[PBE] AlAsGa2P2 (#44): ρ = 3.860 g/cm³, average nearest-neighbor distance = 2.405 Å, lattice constant a = 3.947 Å, unit cell dimension b = 3.948 Å, unit-cell parameter c = 16.75 Å, ⟨dNN⟩ (Al site, 4-fold coordination) = 2.424 Å
[PBEsol] ordered Hf0.25Zr0.5Ti0.25O2 (#21), +1.6% [001] uniaxial strain: strain energy per atom = 1.380 meV atom⁻¹, σ_uniaxial (tensile > 0) = 2.035 GPa
[HSE06@PBE] Tl3AsSe3 (R3m), at 2 GPa: calculated electronic band gap = 0.8 eV; vs experiment: Tl3AsSe3 (R3m) at ambient pressure: band gap 1.3 eV
[MACE-MPA-0 (machine-learned potential)] ordered Cd0.5Hg0.5S (#115), -2.25% biaxial (001) strain at constant perpendicular cell length: strain energy per atom = 9.422 meV atom⁻¹, mean in-plane stress σ∥ (positive = tensile) = -2.642 GPa
[r²SCAN0] C54 Al2Ru, -2% [100] uniaxial strain: calculated direct gap Eg,dir = 2.582 eV
[GFN1-xTB (tight binding)] rock-salt InN (#225): compression modulus = 122 GPa; vs experiment: bulk modulus 170 GPa
[RPBE] BiSb3Se2Te4 (#8), biaxially strained by +1.6% in the (001) plane: calculated electronic band gap = 0.2 eV
[PBE] eta-Hf3N2 (#166), +2% [0001] uniaxial strain: average Poisson strain = -0.464 %
[r²SCAN+D3(BJ)] I3P (#148): V/N = 40 Å³ per atom
[PBEsol] BrCsI5RbSn (#44): V/N = 41 Å³ per atom
[PET-OMat-S (machine-learned potential)] Bi2PbSn (#160), under 2 GPa: V/N = 32 Å³ per atom
[GFN1-xTB (tight binding)] GeSi5 (#8), biaxially strained by +2.4% in the (001) plane: strain energy per atom = 12.16 meV atom⁻¹, mean in-plane stress σ∥ (positive = tensile) = 3.237 GPa